Calculations on Al7PAs6 (space group R3m) (same cell size and shape as Ga7PAs6) with HSE06 yield a calculated Eg^dir of 2.882 eV.
Calculations on Cs2NaAsF6 (space group Fm-3m) with HSE06 yield a calculated Eg^dir of 6.037 eV.
With HSE06, we obtain for BaCdOPo (space group P63mc) a calculated Eg^dir of 1.510 eV.
Calculations on MgY2F8 (space group C2/m) with revPBE0 yield a calculated Eg^dir of 10.52 eV.
As measured, unstrained GeS (Pnma) has a smallest direct gap of 1.7 eV (single crystal, 20 K, photoreflectance). With HSE12s, we obtain for GeS (space group P3m1) (+2% (0001) biaxial strain, out-of-plane dimension fixed) a calculated Eg^dir of 2.112 eV.
With TASK, we obtain for Cd3MgSe4 (space group I-42m) a calculated Eg^dir of 2.602 eV.
Calculations on CsAuCdSe2 (space group Cmme) ((001) biaxial strain, ε = -0.75%) with HSE06 yield a calculated Eg^dir of 3.068 eV.
Calculations on GaAl3As3Sb (space group P3m1) with PBEsol (remark: doubtful: the gap is so narrow that the bands may be crossed or inverted) yield a calculated Eg^dir of 0.119 eV.